## MnC₆S (Amm2)
r²SCAN+rVV10 results
formation energy: -0.1 eV per atom

## Sr₆SbAsN₂ (Fm3̄m), non-spin-polarized
r²SCAN+rVV10 results
formation energy: -1.1 eV per atom

## ordered TaTe₀.₅Se₁.₅ (P3m1)
r²SCAN+rVV10 results
formation energy: -0.8 eV per atom

## thortveitite-type Mn₂P₂O₇
r²SCAN+rVV10 results
formation energy: -2.4 eV per atom

## NaNiSn₃ (Pm3̄m)
r²SCAN results
formation energy: 0.1 eV per atom

## gillespite I (BaFeSi₄O₁₀)
r²SCAN+U results
formation energy: -3.0 eV per atom

## NiAs-type PtSb (P6₃/mmc)
GGA-PBE results
formation energy: -0.4 eV per atom
experimental value: formation enthalpy = -105 kJ/mol (298.15 K, direct synthesis calorimetry)

## LuY₂O₄I (Cmcm)
HSE results
formation energy: -3.4 eV per atom